| crystal | space group | system | method | theoretical smallest direct gap [eV] | experiment |
|---|---|---|---|---|---|
| LaBiOSe₂ | P4/nmm, #129 | - | HSE06@PBE | 0.933 | - |
| CdInAlO₄ | R3m, #160 | - | GGA-PBEsol | 1.103 | - |
| 1T-SnSe₂ | - | sheet, 3L | r2SCAN+D3(BJ) | 1.201 | bulk SnSe2 (P-3m1): smallest direct gap 1.62 eV (optical measurement) |
| Si₂CO₂ | I4̄m2, #119 | sheet, 3L | HSE06@PBE | 4.053 | - |
| In3AlGa2P3As3 | Cm | - | GGA-PBEsol | 0.203 | - |
| ordered GaTe₀.₅Se₀.₅ | P3m1, #156 | sheet, 1L | PBE0@PBE | 2.597 | GaTe0.5Se0.5 (alloy, monoclinic, C2/m): band gap 1.8 eV (nanostructure, photoluminescence) |
| ordered Mg₀.₂₅Cd₀.₇₅O | Amm2, #38 | (010) facet, 13.0 Å thin film | GGA-PBEsol | 0.542 | - |
| InGa2PSb2 | P3m1 | (11-20) surface, 4.3 Å film | GGA-PBE | 1.480 | - |
| Ta3N5 | Cmcm | (001) surface, 5.1 Å film | GGA-PBEsol | 0.822 | - |
| KNaGeF₆ | F4̄3m, #216 | - | GGA-PBE | 5.675 | - |
| Mo2S3Se | P21/m | sheet, 1 layer | optB88-vdW | 1.644 | - |
| ordered Sn₀.₅Ge₀.₅O₂ | Cmmm, #65 | (100) facet, 16.3 Å thin film | PBE0@PBE | 2.772 | - |